Compound & Symmetry & Case & Theory & Calculated lowest direct bandgap [eV] & measured \\
\hline
GaAlO$_3$ & R3c, No. 161 & (0001) plane strained biaxially by +1% & PW91 & 4.158 & GaAlO3 (alloy, R-3c): band gap = 6.45 eV (film, XPS energy-loss onset) \\